At the DFT (r2SCAN) level, Cd2SSe [P-6m2] shows a calculated minimum direct energy gap of 0.709 eV.

At the GFN1-xTB (tight binding) level, In2AlP2As [I-4m2] shows a Hill shear modulus of 22.72 GPa, a Young's modulus E in the Hill approximation of 61.10 GPa, a single-crystal elastic constant C11 of 103.9 GPa, a single-crystal elastic constant C12 of 40.78 GPa, a single-crystal elastic constant C13 of 55.02 GPa and a single-crystal elastic constant C33 of 81.29 GPa.

According to GFN1-xTB (tight binding), Pd has a cell volume per atom of 15.8 A^3/atom. When it is measured, the volume is 14.71 Å³/atom (diffraction).

At the DFT-PBEsol level, RuTaAl2 [I4/mmm] (constrained to the TiTaAl2 lattice) shows a lowest zone-center optical phonon frequency (negative if imaginary) of 91.61 1/cm.

At the PET-MAD-S 1.6 (machine-learned potential) level, SiO2 [I41/amd] shows an energy relative to the rutile phase of 74.52 meV per atom.

According to RPBE, kotulskite (PdTe) [P63/mmc] ((0001) biaxial strain, ε = +0.75%) has a DOS near EF (about ±0.2 eV) of 0.492 states/eV per atom and a mean Fermi speed of 6.071 10⁵ m/s.

At the PBE0@PBE level, rock-salt NaCl [Fm-3m] shows a calculated E_gap of 7.30 eV. In experiments on it, the band gap is 8.5 eV (NaCl structure, approximate value).

At the PET-OMAD-S (machine-learned potential) level, fluorite-type PtAl2 [Fm-3m] ((110) biaxial strain, ε = +3%) (remark: without LO-TO splitting) shows a highest phonon wavenumber at q = 0 (without LO–TO splitting) of 290 1/cm.

At the DFT-PBEsol level, γ-TiAl [P4/mmm] shows a formation energy of -0.41 eV atom⁻¹. When it is measured, the formation enthalpy is -72.7 kJ/mol.

According to DFT-PBE, alpha-ThSi2-type LaSi2 [I41/amd] has a cell volume per atom of 21.7 A^3/atom.

According to DFT-PBEsol, AlB2-type ZrB2 (under 10 GPa) has a DOS near EF (about ±0.2 eV) of 0.095 states/eV per atom, a directionally averaged bare plasma frequency of 4.594 eV, an ωp (basal plane) of 4.673 eV, a bulk resistivity × MFP, directional mean of 22.01 10⁻¹⁶ Ω m², a basal-plane ρλ of 21.27 10⁻¹⁶ Ω m² and a c-axis resistivity–mean free path product of 23.67 10⁻¹⁶ Ω m².

At the DFT-PBEsol level, B20 PtAl [P213] (remark: without LO-TO splitting) shows a highest phonon wavenumber at q = 0 (without LO–TO splitting) of 346 1/cm.

At the PBEsol on HSE06 bands with spin–orbit coupling level, B2AsSb [P-4m2] (remark: doubtful) shows a c-axis hole mobility at 300 K of 2821 cm²/Vs, a mean μp within the strained plane at T = 300 K of 2789 cm²/Vs and a μh (300 K, perpendicular to the strained plane) of 2756 cm²/Vs.

At the DFT-PBEsol level, w-BN (+4.5% [1-100]/[0001] shear strain) shows a Hill shear modulus of 389.0 GPa, a Young's modulus E in the Hill approximation of 873.3 GPa, an energy relative to the unstrained structure of 12.41 meV per atom, a shear stress τ of 14.99 GPa and a Poisson's ratio from the Hill-averaged bulk and shear moduli of 0.122. In experiments on BN (hexagonal, P63/mmc), the Young's modulus is 85.22 GPa (ceramic, 297 K, hot-pressed, 97% BN, parallel to molding pressure). In experiments on unstrained BN (cubic (c-BN), F-43m), the shear modulus is 405 GPa. In experiments on unstrained BN (cubic, F-43m), the Poisson's ratio is 0.15.

At the PET-OMAD-S+D3(BJ) (machine-learned potential) level, hexagonal ZnTe [P63mc] shows an average lattice thermal conductivity at 300 K of 17.43 W/m·K, a κ_lat ⊥ c at 300 K of 16.60 W/m·K, a c-axis component of the lattice thermal conductivity tensor at 300 K of 19.10 W/m·K and a directionally averaged lattice thermal conductivity at 300 K without isotope scattering of 18.26 W/m·K. Measurements on ZnTe (F-43m) find a thermal conductivity of 0.18 W/(cm K) (300 K, lattice part) and a thermal conductivity of 18 W/(m K) (300 K). Measurements on ZnTe (cubic, F-43m) find a thermal conductivity of 0.18 W/(cm K) (300 K).

According to DFT (LDA), cubic TaC (under 2 GPa) has a DOS near EF (about ±0.2 eV) of 0.299 states/eV per atom and a mean Fermi speed of 10.00 10⁵ m/s.

At the PET-MAD-S 1.6 (machine-learned potential) level, hexagonal Na3P [P63/mmc] shows a lowest zone-center optical phonon frequency (negative if imaginary) of 28.36 1/cm.

At the DFT-PBEsol level, CaZn5 [P6/mmm] shows a DOS near EF (about ±0.2 eV) of 0.333 states/eV per atom, a directionally averaged bare plasma frequency of 6.193 eV, an ωp (basal plane) of 5.926 eV, an intraband plasma energy for polarisation parallel to the c axis of 6.694 eV, a bulk resistivity × MFP, directional mean of 11.87 10⁻¹⁶ Ω m² and a basal-plane ρλ of 12.26 10⁻¹⁶ Ω m².

According to GW (G0W0 from PBEsol), SrMgO2 [P4/mmm] has a calculated E_gap of 3.46 eV.

At the DFT-PBEsol level, half-Heusler HfNiSn (remark: without LO-TO splitting) shows a highest phonon wavenumber at q = 0 (without LO–TO splitting) of 230 1/cm.

At the HSE06@PBE level, KZnSb [P-6m2] shows a calculated minimum direct energy gap of 1.363 eV.

At the rev-vdW-DF2 level, KSnP [P63mc] shows a lowest zone-center optical phonon frequency (negative if imaginary) of 40.85 1/cm.

At the revPBE level, Ba2TeS [P4/mmm] shows a cell volume per atom of 40.2 A^3/atom.

According to DFT-PBEsol, Mo2CSi [P-6m2] has a lowest zone-center optical phonon frequency (negative if imaginary) of 190.8 1/cm, an ab-plane electron-phonon resistivity at 300 K of 25.78 uOhm cm, a phonon-limited electrical resistivity ρc at 300 K of 15.08 uOhm cm, a λ of 0.330 and an average distance an electron travels between collisions at 300 K of 7.372 nm.

According to MACE-MPA-0 (machine-learned potential), B19 MoIr [Pmma] has a formation energy of -0.33 eV atom⁻¹.

According to DFT (LDA), Cs2AgSbCl6 double perovskite [Fm-3m] (under 4 GPa) has an electron effective mass of 0.34 mₑ.

According to LDA (VWN), cubic K3Bi [Fm-3m] (under 1 GPa) (remark: doubtful: the gap is so narrow that the bands may be inverted) has a direction-averaged hole mass mh (harmonic mean) of 0.157 mₑ.

At the DFT-PBEsol level, zinc-blende InP [F-43m] (at 2 GPa) shows a single-crystal elastic constant C44 of 43.68 GPa, a Poisson's ratio from the Hill-averaged bulk and shear moduli of 0.315, a polycrystalline longitudinal sound velocity of 4.917 km s⁻¹, a polycrystalline transverse sound velocity of 2.556 km s⁻¹ and a Debye temperature from elastic wave velocities of 292.7 K. Measurements on InP (F-43m) at ambient pressure find a C44 of 46 GPa, a Poisson's ratio of 0.292 (isotropic average of measured elastic constants), a longitudinal speed of sound of 4.99 km/s, a transverse speed of sound of 3.1 km/s and a Debye temperature of 322 K (calorimetric, low-temperature specific heat).

According to DFT-PBEsol, GaAs (-1% uniaxial strain parallel to [110]) has a bulk modulus K of 72 GPa. In experiments on unstrained GaAs (F-43m), the bulk modulus is 75.5 GPa (300 K, adiabatic).

At the DFT-PBEsol level, CoAl3 [P4/mmm] shows an a-axis length of 2.734 angstrom, a unit-cell parameter c of 7.418 angstrom, a density of 4.189 g/cm³ and an average nearest-neighbour interatomic distance of 2.522 angstrom.

According to PET-OMAD-S (machine-learned potential), LaRu2Si2 [I4/mmm] has a formation energy of -0.86 eV atom⁻¹.

According to DFT-PBEsol, Mg3ZnO4 [Pm-3m] has a cell volume per atom of 9.5 A^3/atom.